First-principles data

## CuSrTe2 (space group P2_1/c, monoclinic)
r2SCAN results
mean atomic volume: 28 Å^3/atom

## Hf4NiCa23O32 (space group Cmmm, orthorhombic)
r2SCAN results
mean atomic volume: 14 Å^3/atom

## Ag6Pd (space group R-3m, rhombohedral)
r2SCAN results
mean atomic volume: 17 Å^3/atom

## Cu9Ag (space group Pmmm)
r2SCAN results
mean atomic volume: 12 Å^3/atom

## Zn6Au4Ba (space group P-6m2, hexagonal)
r2SCAN results
mean atomic volume: 19 Å^3/atom

## VNi12Ge3 (space group P4/mmm)
r2SCAN results
mean atomic volume: 11 Å^3/atom

## ordered Mn2Ga0.5Al0.5 (space group P-1, triclinic)
r2SCAN results
mean atomic volume: 14 Å^3/atom

## TiAl48Ge11O96 (space group C2/m, monoclinic)
r2SCAN results
mean atomic volume: 10 Å^3/atom

## B2 ZnSc (space group Pm-3m, cubic)
r2SCAN+rVV10 results
mean atomic volume: 18 Å^3/atom
experimental value: volume 18.80 Å³/atom (diffraction)

## Nb36SnSr5O96 (space group C2, monoclinic)
r2SCAN results
mean atomic volume: 13 Å^3/atom

## TcMo2Nb (space group Pmmm, orthorhombic), nonmagnetic calculation
r2SCAN results
mean atomic volume: 16 Å^3/atom

## Magnéli phase V6O11
r2SCAN+U+rVV10 results
mean atomic volume: 10 Å^3/atom
experimental value: volume 10.00 Å³/atom (diffraction)

## RhAgTe4 (space group P2_1/c, monoclinic)
r2SCAN results
mean atomic volume: 26 Å^3/atom

## wurtzite-stannite CdCu2SiS4
r2SCAN+rVV10 results
mean atomic volume: 19 Å^3/atom
experimental value: volume 19.24 Å³/atom (diffraction)

## Sc10Sn3Te3 (space group P-62m)
r2SCAN results
mean atomic volume: 23 Å^3/atom

## InGa3(NO2)4(NO3)16 (space group I-4)
HSE06+D3 results
mean atomic volume: 13 Å^3/atom

## TaHf5C6 (space group C2/m, monoclinic)
r2SCAN results
mean atomic volume: 12 Å^3/atom

## Nb6Li3O11 (space group P-3m1, trigonal)
r2SCAN results
mean atomic volume: 12 Å^3/atom

## Y2C electride (space group R-3m)
r2SCAN+D4 results
mean atomic volume: 23 Å^3/atom
experimental value: volume 22.71 Å³/atom (diffraction)

## wurtz-stannite GaCd2AgS4
r2SCAN results
mean atomic volume: 23 Å^3/atom
experimental value: volume 23.30 Å³/atom (293 K, diffraction)

## Pt4Sr2As2P (space group I-4m2, tetragonal)
r2SCAN results
mean atomic volume: 20 Å^3/atom

## BaInP (space group Pnma)
r2SCAN+rVV10 results
mean atomic volume: 30 Å^3/atom

## RbSbClF3 (space group Pbca, orthorhombic)
r2SCAN results
mean atomic volume: 21 Å^3/atom

## InNiSm (space group P-62m, hexagonal)
r2SCAN results
mean atomic volume: 21 Å^3/atom